Calculated properties

An O atom (bonded to 1 In and 3 Zn; 3.28 Å from the defect) at interstitial H (charge -1; as a hydroxyl; nearest metals Zn at 2.4 Å, Zn at 2.4 Å, Zn at 2.4 Å, Zn at 2.4 Å and In at 2.5 Å) in a-InZnO (In:Zn = 1:2) was studied in r2SCAN meta-GGA (remark: such values missed their lab check; a learned potential made the glass; it may ionize in a larger cell; metals trap two of the electrons, and in HSE06 such forms are almost never as stable as charge +1; the sign means little, as η is near 1), where its ¹⁷O C_Q equals 2.47 MHz and its quadrupolar asymmetry equals 0.93.
Within r2SCAN molecular dynamics, the recoil ejection of Hf from the surface of hydroxylated monoclinic HfO₂ (001) surface with a bridging-OH density of 7.6 nm⁻² (individual trajectory of hafnium recoiling perpendicularly outward from 1.70 Å below the slab's highest atom, initial kinetic energy 12.63 eV, 6 Hf–O bonds to the surface, 0 K, 1.06 nm² cell) (remark: may be off, as the trajectory didn't conserve energy well) is found to have an increase in potential energy at t = 199.25 fs of 9.03 eV, an increase in potential energy at t = 249.91 fs of 9.23 eV, an increase in potential energy at t = 318.91 fs of 10.05 eV, an increase in potential energy at t = 383.41 fs of 9.80 eV, an increase in potential energy at t = 449.41 fs of 10.31 eV and an increase in potential energy at t = 528.91 fs of 10.26 eV.
Nb/V(110), single adatom at a close-packed step was studied in transition-state theory on r2SCAN+rVV10 with PBEsol's prefactor (remark: this method missed its lab check on barriers), where its per-path rate constant for interlayer hopping down the step at 25 °C equals 1.2e-16 s⁻¹, its per-path rate constant for interlayer hopping down the step at 100 °C equals 5.8e-11 s⁻¹, its per-path rate constant for interlayer hopping down the step at 250 °C equals 0.00018 s⁻¹ and its per-path rate constant for interlayer hopping down the step at 400 °C equals 0.70 s⁻¹.
O on Ge's site in zinc-blende GeSi in F-43m (ordered model, charge -1, 1 unpaired electron, O relaxed off the site, like an interstitial beside a vacancy, no free-carrier scattering, 1e20 defects/cm³) was studied in PBEsol (partly with r2SCAN force constants) + T-matrix and Boltzmann transport (remark: the same calculation in r2SCAN missed its lab check on dopants that give free carriers; leaves out scattering by the defect's spin or reorientation; from a small supercell, whose images affect the defect strongly; the real, disordered material conducts heat much less well; rough, as an atom is too loosely held to be harmonic; the force constants are rough), where its mean inverse phonon lifetime at 0.5 THz from defect-induced force-constant changes alone equals 0.15 ns⁻¹, its mean inverse phonon lifetime at 1 THz from defect-induced force-constant changes alone equals 3.3 ns⁻¹, its mean inverse phonon lifetime at 1.5 THz from defect-induced force-constant changes alone equals 110 ns⁻¹, its mean inverse phonon lifetime at 2 THz from defect-induced force-constant changes alone equals 170 ns⁻¹, its mean inverse phonon lifetime at 3 THz from defect-induced force-constant changes alone equals 110 ns⁻¹ and its mean inverse phonon lifetime at 4 THz from defect-induced force-constant changes alone equals 110 ns⁻¹.
Within DD-PBE0 on HSE06 geometries, a defect pair of substitutional Be on the Al site and the N vacancy in aluminum nitride (AlN) (charge +1, spin 1/2, about Cs symmetry, nucleus: Al with 3 N at 1.82 to 1.83 Å, 3.45 Å from the atom with the most spin) (remark: the isotropic part lacks core polarization) is found to have a ²⁷Al isotropic hyperfine coupling constant of 7.71 MHz and a b(²⁷Al) = (A_∥ − A_iso)/2 of 7.57 MHz.
Within r2SCAN ΔSCF, a Ga atom (with a share of the trapped electrons; neighbours O at 1.89 and 2.03 Å; H at 1.70 Å; nearest metal In at 2.64 Å; 1.53 Å from the defect) at an O vacancy holding one H (charge -1; as H on metal; the missing O was bonded to 3 In and 1 Ga; nearest metals Ga at 1.5 Å, In at 2.4 Å, In at 2.4 Å, In at 2.5 Å and Ga at 3.6 Å) in a-InGaO (In:Ga = 1:1) (remark: not checked against measurements; a learned potential made the glass; it may ionize in a larger cell; metals trap two of the electrons, and in HSE06 such forms are almost never as stable as charge +1; without the cell's charged background, about 0.2 eV higher per unit of positive charge) is found to have a XPS chemical shift ΔE_b of the Ga 2p level relative to its mean in the defect-free film of -0.17 eV.
Interstitial As in 4H-SiC in P63mc (4H polytype, neutral, 1 unpaired electron, averaged over directions) was studied in r2SCAN + T-matrix and Boltzmann transport (remark: this method missed its lab check; leaves out scattering by the defect's spin or reorientation), where its lattice contribution to the thermal conductivity at 300 K with 1 × 10¹⁷ defects per cm³ equals 425 W/mK, its lattice thermal conductivity at 300 K for a defect concentration of 1 × 10¹⁸ cm⁻³ equals 398 W/mK, its phonon contribution to the thermal conductivity at 300 K with 1 × 10¹⁹ defects per cm³ equals 290 W/mK and its phononic thermal conductivity at 300 K with 1 × 10²⁰ defects per cubic centimeter equals 142 W/mK.
Within HISS, an O vacancy with added Cl near the SiO₂/Si₃N₄ interface (distance from interface 1 into the amorphous Si₃N₄: 0.2 Å) (remark: one site in one model; the defect moves or rebonds away from this site; not checked against measurements) is found to have a DFT reaction energy of passivation against Cl₂ molecules, E_F at mid-gap in amorphous Si₃N₄ (negative values exothermic) of -0.64 eV and an E_reaction (passivation by HCl, −1/2 H₂) at E_F = E_midgap of a-Si₃N₄, negative for exothermic of 0.38 eV.
An ordered monolayer of the thiol C7H8S (R-SH → RS* + ½ H2, R = benzyl) on clean Rh(111) was studied in optB88-vdW on rev-vdW-DF2 geometries (remark: not checked against measurements; a small difference, which magnifies errors), where its differential reaction energy per molecule from 3.22 to 4.02 molecules/nm² (negative = favorable) equals -2.4 eV and its differential reaction energy per molecule from 4.02 to 4.60 molecules/nm² (negative = favorable) equals -1.0 eV.
A Ga atom (bonded to 4 O at 1.83 to 1.88 Å) (the higher in coupling of 2 such) in a-InGaZnO (In:Ga:Zn = 1:2:1) (defect-free quenched configuration #6) was studied in HSE06 on r2SCAN geometries (remark: such values missed their lab check; a learned potential made the glass), where its nuclear quadrupole coupling constant C_Q of ⁷¹Ga equals 10.9 MHz.
An In atom (neighbours O at 2.07, 2.13, 2.15, 2.17 and 2.17 Å; nearest metal Ga at 3.08 Å; 3.81 Å from the defect) at interstitial H (charge +1; as a hydroxyl; nearest metals Zn at 2.6 Å, In at 2.6 Å, In at 2.7 Å, Zn at 2.9 Å and Ga at 3.2 Å) in amorphous InGaZnO4 (cooled at 270 K/ps) was studied in HSE06 ΔSCF on r2SCAN geometries (remark: not checked against measurements; a learned potential made the glass; includes a lasting rearrangement of the glass; without the cell's charged background, about 0.2 eV higher per unit of positive charge), where its XPS chemical shift ΔE_b of the In 3d level relative to its mean in the defect-free film equals 0.36 eV.
Within r2SCAN+rVV10, the reaction HBr(g) → Br(surface) + 1/2 H2(g) on initially clean W(110) after adsorption of 3.5 Br atoms per nm² (simulation cell with a 0.85 nm² cross-section parallel to the surface) (remark: this method missed its lab check) is found to have a coverage-averaged reaction energy, 0 → this coverage of -2.37 eV.
Within HSE06 on r2SCAN geometries, a Ga atom (neighbours O at 1.83, 1.86 and 1.96 Å; nearest metal Ga at 2.72 Å; 2.26 Å from the defect) with the most spin in its sphere at an O vacancy holding one H (charge 0; as H on metal; the missing O was bonded to 2 Ga and 1 Zn; nearest metals Ga at 1.7 Å, Zn at 1.9 Å, Ga at 2.3 Å, Zn at 3.0 Å and In at 3.4 Å) in a-InGaZnO (In:Ga:Zn = 2:1:2) (remark: a learned potential made the glass; it may ionize in a larger cell; this form is never the stable one in HSE06) is found to have a l = 0 component of the spin population in the atom's PAW augmentation sphere of 0.159 electrons, a n_p↑ − n_p↓ within the atomic PAW sphere of 0.120 electrons and a d contribution to the atomic spin moment inside the PAW sphere of 0.003 electrons.
The band of the O-H stretch of weakly hydrogen-bonded OH bonded to Si (the 2nd highest in wavenumber of 3 such; one mode per cell) at the reacting site after the step Zr-O-H* + HfCl4 → Zr-O-HfCl3* + HCl (earlier: ZrCl4 binds at O-H and loses Cl as HCl, then H2O replaces the grafted group's Cl with OH, releasing HCl (three times)) on α-cristobalite SiO₂(101) surface with 4.9 single silanol groups per nm² (cell covering 1.6 square nanometres) was studied in r2SCAN+rVV10 (remark: the product may have lower forms), where its avg. bond length (stretching bonds) equals 0.968 Å, its longitudinal interatomic force constant (Cartesian IFC) of the bond equals 46.6 eV/Å² and its H-bond length d(H···Cl) equals 2.40 Å.
Within rev-vdW-DF2, an ordered monolayer of the alkyne C12H5F17 (R-C≡CH → RCC* + ½ H2, R = 1H,1H,2H,2H-perfluorodecyl) on clean Ru(0001) (2.65 molecules/nm², 1 per cell) is found to have a number of gauche defects in the tails of 0 per cell, an average number of bonds formed with the substrate of 6 per molecule and a mean d(C_mol–Ru_surf) of 2.15 Å.
Within r2SCAN meta-GGA, a Ga atom (bonded to 4 O; 3.47 Å from the defect) at interstitial H (charge -1; as a hydroxyl; nearest metals Ga at 2.3 Å, Zn at 2.4 Å, Zn at 2.6 Å, Zn at 2.7 Å and Zn at 3.0 Å) in amorphous Ga-Zn oxide (Ga:Zn = 1:2) (remark: not checked against measurements; a learned potential made the glass; metals trap two of the electrons, and in HSE06 such forms are almost never as stable as charge +1; includes a lasting rearrangement of the glass; without the cell's charged background, about 0.2 eV higher per unit of positive charge; with the core hole its sign may differ) is found to have an initial-state Ga 1s core-level shift (CLS) from the mean Ga binding energy in the defect-free film of 0.23 eV and a Ga 1s binding energy shift in the initial-state approximation, relative to the same atom without the defect of 0.00 eV.
Within r2SCAN meta-GGA, an O atom (bonded to 2 Ga and 1 Zn; 2.90 Å from the defect) at interstitial H (charge -1; as H on metal; nearest metals Zn at 1.6 Å, Zn at 1.8 Å, Ga at 2.8 Å, Zn at 2.9 Å and Zn at 2.9 Å) in a-GaZnO (Ga:Zn = 1:1) (remark: such values missed their lab check; a learned potential made the glass; usually not the lowest form at this charge) is found to have a ¹⁷O C_Q of 4.66 MHz and a quadrupolar asymmetry of 0.46.
the V_SiH complex close to the SiO₂-on-polar-4H-SiC interface (0.7 Å from the SiO₂/4H-SiC(0001) Si-face interface (interface 1), on the 4H-SiC side) was studied in r2SCAN meta-GGA (remark: one site in one model; the defect moves or rebonds away from this site; includes a wider rearrangement of the stack; a broken-symmetry spin state; not checked against measurements), where its H binding energy at fixed charge state q = +1 (free-atom reference, positive = bound) equals 1.88 eV and its binding energy with respect to free atomic hydrogen for a mid-gap Fermi level in 4H-SiC (positive means favourable) equals 3.19 eV.
Within r2SCAN meta-GGA, Au on B's site in BN in F-43m is found to have a net atomic charge of Au from Bader analysis, defect charge state +2 of 0.99 e, a net atomic charge of Au from Bader analysis, defect charge state +1 of 0.89 e, a net atomic charge of Au from Bader analysis, defect charge state 0 of 0.76 e, a net atomic charge of Au from Bader analysis, defect charge state -1 of 0.57 e and a net atomic charge of Au from Bader analysis, defect charge state -2 of 0.35 e.
Within RPBE, Ag3Sn in Pmmn (D0a structure, axes b < c < a) is found to have a lattice constant a of 6.180 Å, a cell parameter along the b axis of 4.938 Å and a lattice constant c of 5.313 Å. As measured, it has a = 4.78, b = 5.968, c = 5.184 Å (diffraction, on the paper's own axes).
dissociative electron attachment to gas-phase GeCl₃(NSi₂H₆) yielding GeCl₂(NSi₂H₆)⁻ + Cl was studied in CCSD(T)//ωB97X-D3(BJ) (remark: not checked against measurements), where its thermodynamic threshold energy at 0 K equals 0.36 eV.
A defect pair of Au at a substitutional site and Se at a substitutional site in silicon (Si) (net spin moment: 1 μB for charge 0, 0 μB for charge -1) was studied in HSE06 hybrid DFT (remark: such values missed their lab check), where its photoluminescence linewidth at 0 K for recombination of a valence-band hole with the defect in charge state -1 equals 0.12 eV.
Within ωB97M-V/C-PCM//B3LYP-D4, the aqueous-phase reaction of HF plus H₃O⁺ with the tin silicate model cluster SnF₃–OSi(OH)₃ that breaks the Sn–O bond (pathway with the new ligand coordinating to the metal first, 3 additional explicit waters, preformed etchant complex at 1 mol/L) (remark: this method missed its lab check; in ωB97M-V/SMD it lies below a neighboring minimum, so is no barrier from that side; includes the metal's uptake of water; the metal may hold too few waters; forms with a further bridge, which can be much lower, were left out) is found to have a G(TS2) − G(separated reactants) for H transfer at 25 °C of -94.7 kJ/mol.
Within ωB97M-V/SMD//B3LYP-D4, H₃PO₄-induced Ge–N bond rupture in the oxidized germanium nitride surface model GeF₃-NH₂ under aqueous conditions (explicit solvation by 3 further H2O, 1 mol dm⁻³ etchant, by an associative mechanism) (remark: this method missed its lab check) is found to have a ΔG_RC relative to isolated reactants (T = 25 °C) of 29.0 kJ/mol, a ΔG of the first intermediate (adduct) vs. separated reactants at 25 °C of -48.1 kJ/mol, a relative free energy of TS2 at 25 °C (Ge-O bond formation, separated reactants taken as zero) of -33.3 kJ/mol, a G_rel of intermediate 2 (adduct, 25 °C, reference: reactants at infinite separation) of -93.5 kJ/mol, a ΔG of TS3 vs. separated reactants (Ge-N bond breaking, 3 H transfers, 25 °C) of -2.8 kJ/mol and a ΔG of the product complex vs. separated reactants (25 °C) of -79.9 kJ/mol.
adsorbed SiHCl₃ on CoSi(100) (mixed Co/Si termination, Co precoverage 20.5 nm⁻²) (1.17 nm² of surface per periodic cell) was studied in optB88-vdW//rev-vdW-DF2 (remark: the same calculation in rev-vdW-DF2 missed its lab check on clean surfaces; it may split as it lands), where its adsorption energy (negative values indicate binding) equals -0.73 eV.
Within HSE06 hybrid DFT, Mg on Al's site next to interstitial H in α-Al2O3 in R-3c (net spin 1 μB at charge -1 and 0 μB at charge -2, in a metastable form at charge -1) (remark: one charge is never the lowest (negative U); the pair isn't bound at some charges; such barriers missed their lab check, and real ones can be far lower) is found to have a ΔE_b for electron capture, q = -1 (classical, from potential energy curves along the configuration coordinate) of 0.02 eV, an electron capture barrier from Marcus theory (initial charge state -1) of 0.01 eV and a Marcus barrier for hole capture in charge state -2 of 0.79 eV.
Within DFT (PBEsol), the band of the skeletal bend at CH bonded to two C and Ir (mixed with the symmetric Ir-C stretch of CH bonded to two C and Ir; the 4th highest in wavenumber of 4 such; 2 modes per cell) at the reacting site after the step RuCp2 → Ru(C5H5)* + C5H5* on bare Ir(111) (1.0 nm² cell) (remark: such values missed their lab check in r2SCAN+rVV10; the product may have lower forms) is found to have a mean harmonic wavenumber weighted by IR intensity of 431 1/cm.
Within rev-vdW-DF2, a single S adatom on bare NiAl(110) (remark: the same calculation in r2SCAN+rVV10 missed its lab check on barriers) is found to have an E_a for hopping along the fast-diffusion direction of 0.538 eV.
Substitutional Mn on the Al site in cubic ruthenium aluminide (RuAl) in Pm-3m, #221 (CsCl-type structure, 108-site supercell) was studied in r2SCAN meta-GGA, where its local magnetic moment on Mn equals 3.10 μ_B.
Within r2SCAN meta-GGA, an O atom (bonded to 1 In, 1 Ga and 1 Zn; 2.98 Å from the defect) at interstitial H (charge -1; as H on metal; nearest metals Ga at 1.6 Å, Zn at 1.8 Å, Ga at 2.8 Å, Ga at 2.9 Å and In at 3.1 Å) in amorphous In-Ga-Zn oxide (In:Ga:Zn = 1:4:1) (remark: not checked against measurements; a learned potential made the glass; usually not the lowest form at this charge; includes a lasting rearrangement of the glass; without the cell's charged background, about 0.2 eV higher per unit of positive charge; with the core hole its sign may differ) is found to have an initial-state O 1s core-level shift (CLS) from the mean O binding energy in the defect-free film of 0.08 eV and an O 1s binding energy shift in the initial-state approximation, relative to the same atom without the defect of -0.08 eV.
the Mo(C₂H₅)Cl₃···Al(C₂H₅)₂Cl product complex formed by gas-phase ligand exchange between MoCl₄ and Al(C₂H₅)₃ (2S+1 = 3) was studied in ωB97X-D3(BJ), where its Al–Cl distance (bond formed in the reaction) equals 2.27 Å and its Al-Cl MBO (bond formed on reaction) equals 0.64.
Si₃H₈(ads) → SiH₃SiHSiH₃(ads) + H(ads) on Si-terminated TaSi₂(10-12), N(CH₃)₂-precovered at 3.9 nm⁻² (1.53 nm² of surface per periodic cell) was studied in r2SCAN+rVV10//rev-vdW-DF2 (remark: the same calculation in rev-vdW-DF2 missed its lab check on clean surfaces' barriers; the surface itself rearranges; the layer rearranges into a higher form than its reference, and a lower one may exist; an adsorbed state may be short-lived; the saddle has no imaginary mode on a rigid slab; the saddle is mainly another motion than the bond's breaking), where its reverse reaction barrier with respect to separately adsorbed products equals 1.58 eV.